rev-vdW-DF2 predicts that a neutral O vacancy in BaP2O4H4 (P2/c) (44-atom cell) (remark: doubtful: it relaxed to a cell whose proportions differ from the given one's by over 8%) has a calculated width of the largest electronic gap close to EF of 3.529 eV and a calculated occupied-unoccupied gap of 3.529 eV.

r2SCAN+rVV10 gives Mn2B (Fddd) a density of states within about 0.4 eV of the Fermi energy of 0.926 states/eV per atom.

PBEsol predicts that TiAgAl2 (P4/mmm) has a density of states within about 0.4 eV of the Fermi energy of 0.518 states/eV per atom.

PBEsol predicts that Nb2Ir6AlSi3 (I4mm) (remark: doubtful) has an excess enthalpy over a mechanical mixture of P4/mmm NbIr3Al2 and P4/mmm NbIr3Si2 of -15.48 meV atom⁻¹.

MS1 gives a neutral Ga vacancy (site 1 of 2) in InGa4Te7 (Pmn21) (24-atom cell) a calculated width of the largest electronic gap close to EF of 0.220 eV and a calculated occupied-unoccupied gap of 0.000 eV.

r²SCAN predicts that Cs2NaFeCl6 (I4/mmm) has a maximum atom-resolved spin moment of 4.072 Bohr magnetons. Experimentally, Cs2NaFeCl6 (Fm-3m) has an ordered moment of 3.4 μB (for Fe, 1.5 K, neutron powder diffraction).

PBEsol predicts that Y3Sc3AsS5 (Cm) has a B0 of 100 GPa.

r²SCAN gives the (100) surface of PtNi3Al4 (I4/mmm) (6.2 Å film) a calculated band gap Eg of 0.00 eV.

HSE06 predicts that a Mn_{V} center in NbVP (P31m) (1 out of 9) has a ΔE_sub of 2.14 eV.

PBEsol+DMFT predicts that Li substituting for Al in V3Al (Pm-3n) (1 in 8) has a maximum dynamically screened moment of a d shell in the paramagnetic state of 0.527 Bohr magnetons and a maximum instantaneous local moment of a d shell of 1.978 Bohr magnetons.

BEEF-vdW gives a neutral v_{N} center (site 1 of 2) in YHf2N3 (Immm) (simulation box of 30 atoms) a density of states within about 0.4 eV of the Fermi energy of 0.271 states/eV per atom.

rev-vdW-DF2 predicts that a LaPtGe3(100) slab (P2/m) (slab thickness = 8.5 Å) has a density of states within about 0.2 eV of the Fermi energy of 0.489 states/eV per atom.

PBEsol predicts that a neutral v_{Si} center (6-fold site) in Fe2Si3 (P-3m1) (simulation box of 30 atoms) has a density of states within about 0.4 eV of the Fermi energy of 0.704 states/eV per atom, an electron spin polarization in an energy window around EF of -7.53 % and a maximum atom-resolved spin moment of 0.521 Bohr magnetons.

PBEsol predicts that TiNb2Mo4Al (R-3m) has a lowest q = 0 optical phonon frequency ν_opt (minus sign if imaginary) of 115.2 1/cm.

PBEsol predicts that Pt6Ni5Zn (Immm) has a V/N of 13.0 A^3/atom.

SevenNet-0 (machine-learned potential) predicts that the (110) surface of Ta2NbRu (Fm-3m) (13.5 Å film) has a specific surface energy of 2.17 J/m^2.